Al2Si2O5(OH)4 (Cc): calculated and measured properties

Volume
- calculated, r2SCAN+rVV10: 9.49 Å³/atom
- calculated, the RPA on the volume (on r2SCAN's orbitals): 9.72 Å³/atom
- calculated, r2SCAN+D4: 9.53 Å³/atom
- lab: 9.76 Å³/atom (diffraction)
- lab: 9.67 Å³/atom (diffraction)
- lab: 9.68 Å³/atom (diffraction)
- lab: 9.67 Å³/atom (12 K, diffraction)

Formation energy
- calculated, r2SCAN+D4: -2.455 eV/atom
- calculated, r2SCAN+rVV10: -2.463 eV/atom
- lab: -984.1 kcal/mol, or -2.51 eV/atom (formation enthalpy, dickite)
- lab: -964.4 kcal/mol, or -2.46 eV/atom (formation enthalpy, dickite, 298 K, solution calorimetry)
- lab: -983.5 kcal/mol, or -2.509 eV/atom (formation enthalpy, dickite, 298 K)

Density
- calculated, r2SCAN+D4: 2.65 g/cm³
- calculated, r2SCAN+rVV10: 2.66 g/cm³
- lab: 2.6 g/cm³ (dickite, 298 K, X-ray)
- lab: 2.65 g/cm³ (nacrite)